Calculated properties

formula	symmetry	theory	average volume per atom [A^3/atom]	experiment
GdB2	Fd-3m	r2SCAN meta-GGA	12.0	-
K2CdSiS4	I-42m	HSEsol	23.4	-
MnPtBe	Cmcm	r2SCAN meta-GGA	12.4	-
MoBeP	Pnma	r2SCAN meta-GGA	11.8	-
KPrO2	R-3m	r2SCAN meta-GGA	18.1	volume = 17.83 Å³/atom (diffraction)
RbVWBr6	P-6m2	r2SCAN+U+rVV10	33.6	-
KSb2O3Br	R3m	r2SCAN+rVV10	23.1	-
AgMoO2F4	P-1	r2SCAN meta-GGA	14.6	-
Cs3Pd6Se8	Amm2	r2SCAN meta-GGA	31.0	-
CuVCl4	I-4	DFT (PBE)	29.2	-
Ra2CdH6	Fm-3m	r2SCAN meta-GGA	16.5	-
CsNaLu2O4	R-3m	HSE06 hybrid DFT	15.4	-
LiMn3O6	P2/m	r2SCAN+U	12.1	-
Sr2Ca5N10	C2/m	r2SCAN meta-GGA	14.9	-
half-Heusler MnPdSb	-	r2SCAN+rVV10	19.7	volume = 20.16 Å³/atom (diffraction)
RbLi2YF6	P2/c	r2SCAN meta-GGA	12.0	-
CuFeS2	Fmm2	r2SCAN meta-GGA	18.6	CuFeS2 (I-42d): volume = 18.22 Å³/atom (diffraction)
K4Cr3O6Cl7	P-1	r2SCAN meta-GGA	32.8	-
AuPSe4	P42/mcm	r2SCAN+rVV10	32.5	-
TiCoP	P-62m	r2SCAN meta-GGA	12.1	-
PdCl2	P21/c	DFT (PBE)	28.5	PdCl2 (Pnnm): volume = 23.33 Å³/atom (diffraction)
Y3Rh2Si3	Cmcm	r2SCAN meta-GGA	19.1	-
Cs2AgBiF6	Fm-3m	r2SCAN+rVV10	20.0	-
YInN2	Pna21	r2SCAN meta-GGA	16.7	-